| crystal | space group | system | theory | result | lab value |
|---|---|---|---|---|---|
| C4H6Cl10Sn4 | P-1 | - | r2SCAN+D3(BJ) | conduction-band effective mass 1.28 m_e | - |
| Pd3Ag2 | P4/mmm | under biaxial strain of -1% in the (001) plane | DFT (r2SCAN) | density of states within about 0.2 eV of the Fermi energy 0.724 states/eV per atom; strain energy per atom 1.163 meV/atom; mean biaxial stress (tension positive) -1.443 GPa | - |
| FeSn4 | P4/mcc | +1.5% biaxial strain in the (001) plane | DFT-PBEsol | density of states within about 0.2 eV of the Fermi energy 0.469 states/eV per atom; mean biaxial stress (tension positive) 1.198 GPa | - |
| Ga2AsPO6 | R3m | - | HSE06+BSE | refractive index at λ = 589 nm from the Bethe–Salpeter equation 2.031 | - |
| In4SnS4 | Pa-3 | same cell size and shape as In4SnSe4 | DFT (LDA) | calculated bandgap 1.08 eV | - |
| In3Se4 | R-3m | - | HSE06+D3(BJ) | density of states within about 0.2 eV of the Fermi energy 0.147 states/eV per atom | - |
| Cd2HgBeTe4 | Cm | - | hybrid DFT (HSE06) | calculated minimum vertical band gap 1.390 eV; hole effective mass (harmonic mean over directions) 0.231 m_e | - |
| Ga3Se2 | R-3m | - | DFT-PBEsol | lowest q = 0 optical phonon frequency ν_opt (minus sign if imaginary) 80.84 cm⁻¹ | - |
| Fe5CoRh2 | P42/mmc | - | MACE-MPA-0 (machine-learned potential) | heat of formation -0.03 eV/atom | - |
| RuAu7 | Fm-3m | - | PET-OMat-S (machine-learned potential) | B0 149 GPa | - |
| PtPd2Sn | P4/mmm | - | RPA@r2SCAN | heat of formation -0.54 eV/atom | - |
| Ru2B3 | P63/mmc | pressure: 5 GPa | r2SCAN-L | volume per atom 9.3 Å³/atom | Ru2B3 (P63/mmc) at ambient pressure: volume 9.36 Å³/atom (diffraction) |
| C12H4N4S3 | Pna21 | pressure: 1.5 GPa | r2SCAN-L | calculated minimum vertical band gap 1.256 eV | - |
| Mo4Ag | I4/m | - | SevenNet-l3i5 (machine-learned potential) | Voigt–Reuss–Hill shear modulus 42.55 GPa; Hill Young's modulus EH 119.6 GPa; second-order elastic constant C11 263.7 GPa; second-order elastic constant C12 175.0 GPa; second-order elastic constant C13 181.3 GPa; second-order elastic constant C33 287.1 GPa | - |
| Ta7Pd | Pm-3 | - | DFT (r2SCAN) | VRH Poisson's ratio 0.321; longitudinal sound velocity vl (polycrystalline) 4.524 km s⁻¹; S-wave velocity of the polycrystalline material 2.324 km s⁻¹; Debye temperature from elastic constants 296.4 K | - |
| MoO3 | P-421m | - | M06-SX | absorption edge at α = 10 μm⁻¹ 4.070 eV; reflectance (589 nm) 17.80 %; real part of the complex refractive index at 589 nm 2.459; imaginary part of the refractive index at 589 nm 0.000; real part of the complex refractive index at 193 nm 1.798; imaginary part of the refractive index at 193 nm 2.461 | MoO3 (Pnma): refractive index 2.3 |
| Ag3Cu2F7 | I4/mmm | pressure: 16 GPa | DFT (r2SCAN) | reflectance (589 nm) 22.52 %; real part of the complex refractive index at 589 nm 0.519; imaginary part of the refractive index at 589 nm 0.610; real part of the complex refractive index at 193 nm 1.669; imaginary part of the refractive index at 193 nm 0.355 | - |
| Ir4Ag3 | I4/mmm | - | DFT-PBEsol | density of states within about 0.2 eV of the Fermi energy 0.691 states/eV per atom | - |
| Pt5PdS12 | C2/m | - | r2SCAN+D3(BJ) | shortest Pd–neighbor distance in the first coordination shell 2.389 Å; maximum distance from Pd to its first-shell neighbors 2.389 Å | - |
| Pt2Cu2Zn | R-3m | - | r2SCAN+rVV10 | calculated bandgap 0.00 eV | - |
| Ba3TaO6 | C2/m | - | DFT-PBEsol | density of states within about 0.2 eV of the Fermi energy 1.116 states/eV per atom | - |
| BaPt2P | I41/amd | +1.5% biaxial strain in the (110) plane | DFT (r2SCAN) | volume per atom 26.4 Å³/atom | - |
| MgSn3PbSe5 | Cm | +1% uniaxial strain along [001], other dimensions held | hybrid DFT (HSE06) | calculated bandgap 0.43 eV | - |
| GdPt3Ge | P4mm | - | DFT (r2SCAN) | magnetic moment 1.43 μB per atom | - |